DFT results

HSE06 gives TiCo2Sn (P4/mmm) (+1% biaxial strain in the (001) plane, other dimensions held) (remark: doubtful) a theoretical band gap E_g of 0.00 eV.

sX-LDA gives SiP (R-3m) a theoretical band gap E_g of 0.67 eV. Experimentally, SiP (Cmc21) has a band gap of 1.71 eV.

DD-RSH-CAM predicts that C₁₄H₁₂N₂O₄ (P1̄) (+0.8% biaxial strain in the (001) plane) has a theoretical band gap E_g of 5.82 eV.

GW (G0W0 from PBEsol) predicts that ordered Sn₀.₅Ge₀.₅Se (Pmn2₁) (-0.5% uniaxial strain along [100]) has a theoretical band gap E_g of 0.76 eV.